Calculated properties

We ran PET-OMAD-S (machine-learned potential) on BaCa₃H₄Mg₄Sb₄ [I4mm, #107] and found that its volume is 21.4 Å³/atom.
When CsLiTe₂Zn [I-4m2, #119] is calculated with PET-OMAD-S (machine-learned potential), the bulk modulus is 21 GPa.
When C6H20Cl2N2O10 (C2/c) at ambient pressure is measured, the volume is 8.63 Å³/atom (150 K, diffraction). When C₆H₂₀Cl₂N₂O₁₀ [C2/c, #15] (pressurized to 6 GPa) is calculated with PET-OMat-S+D3(BJ) (machine-learned potential), the volume is 7.1 Å³/atom.
We ran SevenNet-l3i5 (machine-learned potential) on KMgCl3 [Pm-3m] and found that its volume is 25.4 Å³/atom.
When LaMg₂Ni [Cmcm, #63] is calculated with r²SCAN, the density of states within about 0.2 eV of the Fermi level is 0.566 states/eV per atom.
We ran rVV10 on C14H4S12 [P-1] (remark: doubtful) and found that its electron effective mass is 2.46 m_e.
When BaFe₄O₇ [P6₃/m, #176] (+0.75% strain applied along the [1-100] axis) is calculated with HSE (remark: not the ground state), the calculated band gap is 2.47 eV.
When HfO₈Si₃ [C2/m, #12] is calculated with r²SCAN, the mean distance from the Si site to its 6 nearest neighbours is 1.809 Å.